- LaGaIn2O6 (R-3): SevenNet-l3i5 (machine-learned potential) elastic stiffness coefficient c$_{44}$ 38.86 GPa, Poisson's ratio ν$_{H}$ in the Hill approximation 0.310, longitudinal sound speed in the polycrystalline material 5.558 km/s, polycrystalline shear wave velocity 2.919 km/s, Debye temperature derived from elastic moduli 395.8 K
- Zn$_{2}$Cd$_{2}$S$_{3}$Te (R3m), (0001)-plane biaxial strain: -1%: r2SCAN meta-GGA atomic volume 24 Å³ per atom
- GaIn$_{3}$P$_{3}$As (Cm), (001) biaxial strain, ε$_{∥}$ = +2.4%, ε$_{⊥}$ = 0: DSH calculated smallest valence-to-conduction band gap at the same k-point 0.875 eV
- Ni$_{5}$Ti (Cmmm), uniaxial [001] strain of -1%: HSE06 hybrid DFT lowest zone-center optical phonon frequency (negative if imaginary) 168.6 cm-1
- Hf3GeO8 (I-42m): HSE06 hybrid DFT (remark: without LO-TO splitting) highest Γ-point phonon frequency 781 cm-1
- Zn4Sn3GeN8 (P1), at 15 GPa: HSE12s atomic volume 12 Å³ per atom
- V$_{2}$WC$_{2}$ (R$\bar{3}$m): HSE06 hybrid DFT (remark: without LO-TO splitting) highest Γ-point phonon frequency 677 cm-1
- MgHfIr2 (Immm): r2SCAN meta-GGA a 4.489 Å, b-axis lattice constant 4.489 Å, c-axis lattice parameter 6.344 Å, mass density 15.26 g/cc, avg. NN distance r$_{NN}$ 2.748 Å, average distance from Mg to its 8 nearest neighbors 2.748 Å
- BaCa (Fd-3m), on the lattice of BaSr: r2SCAN meta-GGA (remark: doubtful) average band velocity magnitude at E$_{F}$ 2.409 10⁵ m/s
- CuPd$_{2}$Fe (P4/mmm), uniaxial [001] strain of -1.5%: PBEsol+DMFT largest long-lived d-shell local moment in the paramagnetic state 2.884 μB, max. instantaneous d moment 3.006 μB
- HfTiSi (P4/nmm), +1.6% uniaxial strain along [110]: r2SCAN meta-GGA electronic DOS in a window of about ±0.2 eV centered on the Fermi energy 0.781 states/eV per atom, strain energy 2.782 meV atom⁻¹, uniaxial stress (+ tensile, − compressive) 3.393 GPa
- Au$_{4}$CaBaSi$_{4}$ (Cmmm): r2SCAN meta-GGA average distance from Ba to its 16 nearest neighbors 3.387 Å
- GaAg$_{2}$O$_{4}$ (I4$_{1}$/a): DFT (PBEsol) electronic DOS in a window of about ±0.4 eV centered on the Fermi energy 0.498 states/eV per atom, maximum zone-centre vibrational frequency of the computational cell 561.4 cm-1
- Zn$_{2}$GeSiSb$_{3}$As (P1): r2SCAN meta-GGA atomic volume 26 Å³ per atom
- Ga$_{5}$N$_{2}$As$_{3}$ (Imm2): r2SCAN meta-GGA a 3.678 Å, b-axis lattice constant 18.38 Å, c-axis lattice parameter 5.166 Å, mass density 5.720 g/cc, avg. NN distance r$_{NN}$ 2.122 Å
- monoclinic wolframite NbScO$_{4}$: HSE06+BSE E$_{b}$^exc of the direct-exciton ground state 0.808 eV, spectral position of the lowest-energy bright exciton 4.488 eV, refractive index at 589 nm including excitonic effects 2.280
- Ag$_{2}$SrGeS$_{3}$Se (P1): HISS effective mass of electrons 0.23 m₀
- α-CdP$_{2}$: DFT (PBEsol) Debye temperature derived from elastic moduli 309.7 K
- 4H-Ge (P6$_{3}$/mmc), initial symmetry P63/mmc: DFT (PBEsol) atomic volume 23 Å³ per atom; vs lab value: Ge (Fd-3m): volume 22.63 Å³/atom (diffraction)
- Ga$_{2}$SbN$_{2}$As (P3m1), constrained to the Ga$_{2}$AlN$_{2}$As lattice: HSE06 hybrid DFT electronic DOS in a window of about ±0.2 eV centered on the Fermi energy 0.247 states/eV per atom
- delta-Sb$_{2}$Te, (0001)-plane biaxial strain: +3%: BEEF-vdW atomic volume 35 Å³ per atom
- Ni$_{4}$AuPdRh$_{2}$Ge$_{4}$ (I4mm), (001)-plane biaxial strain: +1.6%: r2SCAN meta-GGA lowest zone-center optical phonon frequency (negative if imaginary) 63.33 cm-1
- SnAgCsCl$_{6}$ (P312), sheared by +2.25% between the [11$\bar{2}$0] and [1$\bar{1}$00] axes: r2SCAN meta-GGA strain energy 0.223 meV atom⁻¹, shear component of the stress tensor 0.092 GPa
- Ag$_{2}$PS$_{3}$ (Imm2): DFT (PBEsol) electronic DOS in a window of about ±0.2 eV centered on the Fermi energy 0.241 states/eV per atom, arithmetic mean of the Voigt and Reuss shear moduli 16.98 GPa, polycrystalline Young's modulus (Hill) 46.80 GPa, Poisson's ratio ν$_{H}$ in the Hill approximation 0.378, longitudinal sound speed in the polycrystalline material 4.330 km/s, polycrystalline shear wave velocity 1.918 km/s